| Compound | Space group | Case | Theory | Remark | Result | experimental value |
|---|---|---|---|---|---|---|
| Na4Sb4Se7S | R3m | - | HSE06 | - | calculated band gap 1.2 eV | - |
| Li2TaNbO6 | #38 | neutral vacancy on the Li sublattice, 30-atom supercell, referenced to the pure elements | LDA | doubtful: it includes the strain energy of another functional's geometry | formation energy 5.2 eV | - |
| SbNbS4 | #187 | W-on-Nb substitution, 1/4 substitution | PBE+D3(BJ) | - | substitution energy 1.0 eV | - |
| ZnTe | - | (10-10) slab, roughly 11 angstroms thick | PBE | - | electron affinity 3.4 eV | - |
| β-SrSi2 | #141 | - | r2SCAN | - | density of states within about 0.4 eV of the Fermi level 0.282 states/eV per atom | - |
| BN | #187 | two-dimensional crystal, 3-layer-thick film | LDA (VWN) | - | calculated band gap 4.3 eV | BN (P-6m2): optical gap = 6.1 eV (film, 1 layer, 10 K, deep-UV reflectance and photoluminescence) |
| SD-Li2PNO2 | - | neutral vacancy on the N sublattice, 48-atom simulation cell | r2SCAN | - | net spin moment of the cell 1 μB; largest spin moment on one atom 0.081 μB | - |
| BiSbSeTe2 | #8 | neutral vacancy on the Te sublattice (site 2 of 4), 30-atom simulation cell | PBE+D3(BJ) | - | mean outward shift of the defect site's first shell of neighbours -0.163 Å; largest shift of a host atom 0.250 Å | - |